Simulation summary

[GGA-PBE] O3 Y2 (space group R-3c), under biaxial strain of +1.5% in the (0001) plane: softest optical mode frequency at q = 0 (negative if unstable) = 141.3 cm^-1, average high-frequency dielectric constant = 4.161, orientationally averaged refractive index in the long-wavelength limit = 2.040, birefringence Δn (n_e − n_o) = -0.068; vs experimental value: unstrained O3 Y2 (Ia-3): electronic permittivity 3.64, refractive index 1.87 (at 5000 nm)
[GGA-PBE] RuWC2 (space group P3m1): softest optical mode frequency at q = 0 (negative if unstable) = 66.66 cm^-1
[DFT-LDA] Bi3 Sb1 (space group Pm): mean atomic volume = 33.2 Å^3/atom
[GGA-PBEsol] O6 Sr2 Ti1 Zr1 (space group Amm2), pressure: 2 GPa: longest Sr bond length in the first coordination shell = 3.143 Å, (V − V_0)/V_0 = -1.359 %
[DFT-LDA] LaB6 (space group Pm-3m), at 8 GPa: mean atomic volume = 9.5 Å^3/atom; vs experimental value: LaB6 (Pm-3m) at ambient pressure: volume 10.26 Å³/atom (diffraction)
[GGA-PBEsol] C1 N3 V4 (space group Pm-3m), under uniaxial strain of -3.6% in the [001] direction (remark: doubtful): E(ε) − E(0) = 28.12 meV/atom
[GGA-PBEsol] O2 Pt1, 2D form: CBM depth below vacuum = 5.17 eV
[DFT-LDA] Mo6CoAg (space group Pm-3): density of states within about 0.2 eV of the Fermi energy = 1.233 states/eV per atom, largest on-site spin moment = 0.048 μ_B
[PET-OMat-S (machine-learned potential)] Cr2 Mo1 N2 W1 (space group P4mm): bulk modulus K = 309 GPa
[HSE] Hg1 Se2 Te2 Zn3 (space group Pm): calculated E_g (direct) = 1.120 eV
[GGA-PBE] B2 PdMn, under biaxial strain of +3% in the (110) plane: mean atomic volume = 15.5 Å^3/atom; vs experimental value: unstrained PdMn (Pm-3m): volume 15.63 Å³/atom (diffraction)
[GGA-PBE] Ge1 Ni1 Pd1 Si1 (space group Pmc21), under biaxial strain of -1% in the (001) plane: longest Ni bond length in the first coordination shell = 2.473 Å, relative change in the (001) interplanar spacing = 1.089 %
[GGA-PBEsol] Cd3 Mg1 Se3 Te1 (space group P3m1): CBM effective mass = 0.08 m₀
[HSE06@PBE] S2 W1 (space group P63/mmc), under biaxial strain of +3% in the (0001) plane, other dimensions fixed: calculated band-gap energy = 1.22 eV; vs experimental value: unstrained S2 W1 (P63/mmc): band gap 1.4 eV (bulk, indirect)
[GGA-PBE] Ag1 As1 Br4 (space group P2/m), pressure: 1 GPa: calculated E_g (direct) = 0.894 eV
[GGA-PBEsol] PdNiGe2 (space group Pmn21), -3.6% biaxial strain in the (001) plane: longest Ge bond length in the first coordination shell = 2.788 Å, relative change in the (001) interplanar spacing = 4.815 %
[HSEsol] HfPtSe4 (space group C2/m), -1% biaxial strain in the (100) plane: calculated E_g (direct) = 1.076 eV
[GGA-PBEsol] B1 C1 In1 O1, 2D form: calculated band-gap energy = 0.71 eV
[GGA-PBE] O2 Si1 (space group I41/amd): mean atomic volume = 8.8 Å^3/atom; vs experimental value: O2 Si1 (P3221): volume 12.56 Å³/atom (diffraction)
[r²SCAN] Cu2 O2 Pb1 (space group C2/c) (remark: doubtful): harmonic mean of the directional hole effective masses = 1.764 m₀
[GGA-PBE] Mo1 Si4 Ti2 Zr1 (space group Pmmm): density of states within about 0.2 eV of the Fermi energy = 0.553 states/eV per atom
[MACE-MPA-0 (machine-learned potential)] Cu3Au-type AuAg3 (remark: without LO-TO splitting): highest Γ-point phonon frequency = 144 cm^-1
[GGA-PBEsol] Fe1 Ni4 Pt1 (space group P3m1), under biaxial strain of +1% in the (0001) plane, other dimensions fixed: average nearest-neighbor distance = 2.474 Å, distance from nickel to the closest atom in its first coordination shell = 2.440 Å, longest Ni bond length in the first coordination shell = 2.675 Å
[PET-OMat-S (machine-learned potential)] Zn2SeTe (space group P3m1): mean atomic volume = 26.6 Å^3/atom